DFT results

According to DFT (r2SCAN), Co21Al2B6 (Fm-3m) has a modulus of rigidity (G) of 93 GPa and a Young's modulus E of 245 GPa.

At the hybrid DFT (HSE06) level, Ti3B20O6N20 (P1) shows a theoretical electronic band gap of 1.9 eV.

At the r2SCAN+U level, V7SiO20 (P1) (non-spin-polarized) shows an average volume per atom of 14 A^3/atom.

At the DFT (r2SCAN) level, HfY5N6 (C2/m) shows a magnetic moment per atom of 0.0 Bohr magnetons per atom.

According to DFT (r2SCAN), In7Au8PbSe16 (P-4) has a theoretical Eg (with SOC) of 0.26 eV.

At the r2SCAN+rVV10 level, AcSBr (R-3m) shows an average volume per atom of 34 A^3/atom.

At the DFT (r2SCAN) level, IrSi (P21/c) shows an average volume per atom of 14 A^3/atom. Measurements on IrSi (Pnma) find a volume of 13.99 Å³/atom (diffraction).

According to DFT (r2SCAN), Zr2GeAs (Cmcm) has a modulus of rigidity (G) of 58 GPa and a Young's modulus E of 151 GPa.

According to DFT (r2SCAN), TaCu7LaBa16Te7O48 (Cmmm) (remark: the magnetic order is undecided) has a magnetic moment per atom of 0.0 Bohr magnetons per atom.

According to r2SCAN+U, barium molybdate (Pnma) has an average volume per atom of 17 A^3/atom. As measured, BaMoO4 (I41/a) has a volume of 16.67 Å³/atom (298 K, diffraction).

According to DFT (r2SCAN), Ta5ScC6 (C2/m) has a formation energy per atom of -0.8 eV per atom.

At the DFT (PBEsol) level, a (21-3) slab of Ga2Ti5 (P21/m) shows a surface energy γ of 2.0 J m⁻².

At the r2SCAN+rVV10 level, spinel cadmium aluminate (Fd-3m) shows a bulk modulus B of 199 GPa.

At the DFT (r2SCAN) level, Cr2Ni5O8 (P-3) shows a bulk modulus B of 210 GPa.

At the DFT (r2SCAN) level, Mn4BSb2 (I4/mcm) shows a modulus of rigidity (G) of 42 GPa and a Young's modulus E of 99 GPa.

At the DFT (r2SCAN) level, AlZn2Hf (P4/mmm) shows an average volume per atom of 16 A^3/atom.

According to DFT (r2SCAN), TiNiCuSn (F-43m) has a theoretical electronic band gap of 0.0 eV.

At the DFT (r2SCAN) level, the (010) surface of NdPbGe (Cmcm) shows a surface energy γ of 0.7 J m⁻².

According to DFT (r2SCAN), AlInO3 (Pnma) has a bulk modulus B of 220 GPa.

At the DFT (r2SCAN) level, La2TlO2 (I4/mmm) shows a magnetic moment per atom of 0.0 Bohr magnetons per atom.

According to DFT (r2SCAN), Sc6SbSe3 (P21/m) has a theoretical electronic band gap of 0.0 eV.

According to DFT (r2SCAN), a (10-11) slab of Au3CuY3CaSi4 (P63/mmc) has a surface energy γ of 1.2 J m⁻².

At the r2SCAN+rVV10 level, Cu2BeSnSe4 (I-4) shows a magnetic moment per atom of 0.0 Bohr magnetons per atom.

According to DFT (r2SCAN), TiNiSi-type LaPtSn (Pnma) has a modulus of rigidity (G) of 37 GPa and a Young's modulus E of 99 GPa.

According to DFT (r2SCAN), PbSr6GeO2 (R32) has a formation energy per atom of -1.6 eV per atom.

At the HSE06 with spin-orbit coupling where it matters, at 300 K level, Mg6SbAsN2 (Fm-3m) shows a density of states effective mass of holes calculated with the HSE06 hybrid functional of 0.65 mₑ.

According to r2SCANh, MoNb11Sr8Tl4O39N (P1) has a theoretical electronic band gap of 2.0 eV.

According to DFT (r2SCAN), AlBaSi (P63/mmc) has an average volume per atom of 28 A^3/atom.

According to DFT (r2SCAN), a (001) slab of Nb8Al7MnO31F (Pm) (remark: may be polar) has a surface energy γ of 0.9 J m⁻².

At the r2SCAN+rVV10 level, the (210) surface of MgInO(BO3) (Pnma) shows an IP of 6.2 eV.

According to DFT (r2SCAN), AlNiHf (P-62m) has a net transport spin polarization along the majority-spin direction of 0.00 %, a smallest unscreened plasma frequency for any polarisation direction of 1.11 eV, a maximum directional plasma frequency ωp,max of 5.10 eV, a product of bulk resistivity and electron mean free path of 23.1 10⁻¹⁶ Ω m², a ρλ figure of merit along the optimum axis of 8.9 10⁻¹⁶ Ω m² and a highest ρλ among the transport axes of 117.7 10⁻¹⁶ Ω m².

At the the study of doping limits (r2SCAN+rVV10, against HSE06's band edges) level, Hg2SiO4 (Fddd) shows a p-type Fermi level limit above Ev of 0.51 eV and an n-type doping limit below the conduction band minimum of -0.24 eV.